First-principles data

Ga3AsSb2 (I-4m2), +1.5% biaxial strain in the (001) plane by DFT (LDA) → volume 26.3 Å³ per atom
TiSi₃O₈ (P3m1, trigonal) by SevenNet-l3i5 (machine-learned potential) → volume 19.0 Å³ per atom
B20 CrSi by MACE-MPA-0 (machine-learned potential) → volume 12.5 Å³ per atom [observed: volume 12.33 Å³/atom (diffraction)]
rhenium boride (Re₃B) (Cmcm, orthorhombic), at p = 12 GPa by PET-OMAD-S (machine-learned potential) → volume 11.8 Å³ per atom [observed: Re3B (Cmcm) at ambient pressure: volume 12.21 Å³/atom (diffraction)]
Li₂SnBr₄Cl₂ (I4/mmm, tetragonal) by AM05 → volume 30.2 Å³ per atom
rock-salt AgF (Fm-3m) by MACE-MPA-0 (machine-learned potential) → volume 16.0 Å³ per atom [observed: volume 14.89 Å³/atom (diffraction)]
CdMgSSe (P3m1, trigonal), +1.5% uniaxial strain parallel to [1-100] by DFT-PBE → volume 26.4 Å³ per atom
intermetallic TaCo₂ (Fd-3m, cubic) by DFT-PBEsol → volume 12.2 Å³ per atom [observed: volume 12.59 Å³/atom (diffraction)]
rock-salt RbCl, at p = 6 GPa by DFT-r2SCAN → volume 29.3 Å³ per atom [observed: RbCl (Fm-3m) at ambient pressure: volume 35.60 Å³/atom (diffraction)]
MgZnNBr (R3m, rhombohedral), at p = 1 GPa by RPBE+D3 → volume 15.4 Å³ per atom
intermetallic MgAg₆ (I4/mmm, tetragonal), -0.5% uniaxial strain parallel to [100] by vdW-DF-cx → volume 17.2 Å³ per atom
lead cadmium selenide (Pb₆CdSe₇) (R-3m, rhombohedral) by MACE-MPA-0 (machine-learned potential) → volume 29.1 Å³ per atom